Compound & Space group & System & Theory & Remark & Result & expt. \\
\hline
GeSSe & - & sheet, on the lattice of SnSSe & PET-OMat-S (machine-learned potential) & - & lowest ω_opt(Γ) (< 0 if imaginary) 118.3 1/cm & - \\
rock-salt YAs & - & - & DFT (PBE) & - & D_calc 5.500 g/cm³; average nearest-neighbor distance 2.913 Å; a-axis lattice constant 5.827 Å; mean distance d_avg of the 6 nearest atoms from the Y site 2.913 Å & density = 5.59 g/cm³ (cubic), a = 5.796 Å (NaCl structure) \\
TiTaNb2N4 & #123 & - & SevenNet-0 (machine-learned potential) & doubtful: it relaxed to a cell whose proportions differ from the given one's by over 8% & atomic volume 11.0 Å³ per atom & - \\
ordered Hf0.5Zr0.5Se2 & - & sheet, uniaxial strain of +3% parallel to the shortest primitive vector, no Poisson relaxation & DFT-LDA & - & effective mass of electrons 0.30 m₀ & - \\
HfZrSe2Te2 & Pm & -2% uniaxial strain along [010] & DFT-LDA & - & density of states N(E) averaged over approximately EF ± 0.2 eV 0.230 states/eV per atom & - \\
Sr2ZrNbO6 & #38 & under an applied pressure of 2 GPa & PET-OMat-S (machine-learned potential) & - & atomic volume 14.0 Å³ per atom & - \\
TiNb2Mo3Co7 & #160 & - & r2SCAN meta-GGA & - & magnetization M 0.90 μB per atom & - \\
ordered Zr0.5Ti0.5O2 & #51 & -4.5% equibiaxial strain in (001) & r2SCAN meta-GGA & without LO-TO splitting & ω_max(Γ) 761 1/cm & unstrained Zr0.5Ti0.5O2 (alloy, Pbcn): highest zone-centre phonon = 799 cm⁻¹ (Raman spectroscopy) \\
V2MoO6 & P42/mnm & - & HSE06 hybrid DFT & - & magnetization M 0.22 μB per atom & - \\
CdSe & Fm-3m & - & r2SCAN meta-GGA & - & density of states N(E) averaged over approximately EF ± 0.2 eV 0.174 states/eV per atom; Fermi velocity averaged over the Fermi surface 3.131 10⁵ m/s & - \\
KNbSe2 & #194 & -3% equibiaxial strain in (0001) & HSE06@PBE & - & calculated energy gap 1.16 eV & - \\
CdIn2GeO6 & #187 & - & AM05 & - & density of states N(E) averaged over approximately EF ± 0.2 eV 0.079 states/eV per atom & - \\
MgTiO3 & #140 & lattice parameters set to MgHfO3 values & AM05 & - & calculated minimum direct band gap 2.052 eV & unstrained MgTiO3 (R-3): band gap = 3.7 eV (298 K) \\
Ge2N2O & #36 & - & r2SCANh & - & calculated energy gap 4.21 eV & - \\
B20 NiSi & P213 & - & PET-OMat-S (machine-learned potential) & - & ΔE (vs. Pnma phase) 79.45 meV atom⁻¹ & - \\
ordered Si0.5Ge0.5O2 & #14 & - & mBJ & - & effective mass of electrons 0.41 m₀ & - \\
HfHgGa & P-6m2 & - & PET-OMAD-S (machine-learned potential) & - & incompressibility 116 GPa & - \\
Ba2CdOsO6 & #225 & - & r2SCAN meta-GGA & doubtful: it includes the strain energy of another functional's geometry & E_form -2.08 eV per atom & - \\
orthorhombic YBa2Cu3O7 & - & -1% [100] uniaxial strain & PET-MAD-S 1.6 (machine-learned potential) & - & strain-induced change in total energy 0.745 meV atom⁻¹; tension-positive uniaxial stress -1.855 GPa & - \\
Ga3Al3N2As4 & P3m1 & - & MACE-MPA-0 (machine-learned potential) & without LO-TO splitting & ω_max(Γ) 602 1/cm & - \\
ordered Hf0.25Zr0.75O2 & #111 & - & DFT (PBE) & - & a-axis lattice constant 5.111 Å; c-axis length 5.267 Å; D_calc 7.000 g/cm³; average nearest-neighbor distance 2.071 Å & - \\
Si4Ge3C & P-43m & - & revPBE & - & DOS at EF 0.057 states/eV per atom & - \\
Al5P3As2 & I-4m2 & - & r2SCAN meta-GGA & - & atomic volume 21.5 Å³ per atom & - \\
Pb2CdSeTe2 & #107 & - & r2SCAN meta-GGA & doubtful & density of states N(E) averaged over approximately EF ± 0.2 eV 0.037 states/eV per atom & - \\
ordered Sc0.5Ga0.5N & #166 & lattice parameters set to ScAlN2 values & rev-vdW-DF2 & - & calculated energy gap 1.45 eV & - \\
RuSTe & Cm & -1% biaxial strain in the (001) plane & SevenNet-l3i5 (machine-learned potential) & - & strain-induced change in total energy 1.306 meV atom⁻¹; mean in-plane normal stress in the tension-positive convention -0.979 GPa & - \\
Mn5SbFe2O12 & Cm & - & PBE+U & - & magnetization M 0.30 μB per atom & - \\
FePtAuNi & #47 & - & r2SCAN meta-GGA & not the ground state & magnetization M 1.13 μB per atom & - \\
Zn2ZrTiO6 & C2/m & -2% biaxial strain in the (001) plane & HSEsol & - & calculated energy gap 3.79 eV & - \\
ZnS & #216 & lattice parameters set to ZnSe values & PBEsol+D3 & without LO-TO splitting & ω_max(Γ) 224 1/cm & unstrained ZnS (F-43m): highest zone-centre phonon = 276.9 cm⁻¹ (inelastic neutron scattering at room temperature) \\
Ni & Fm-3m & - & DFT-LDA & - & magnetization M 0.62 μB per atom & saturation moment per atom = 0.61 μB (fcc, 0 K) \\
Ba3SrTa2O9 & #164 & +2% equibiaxial strain in (11-20) & DFT (PBEsol) & - & atomic volume 15.9 Å³ per atom & unstrained Ba3SrTa2O9 (P63/mmc): volume = 16.34 Å³/atom (diffraction) \\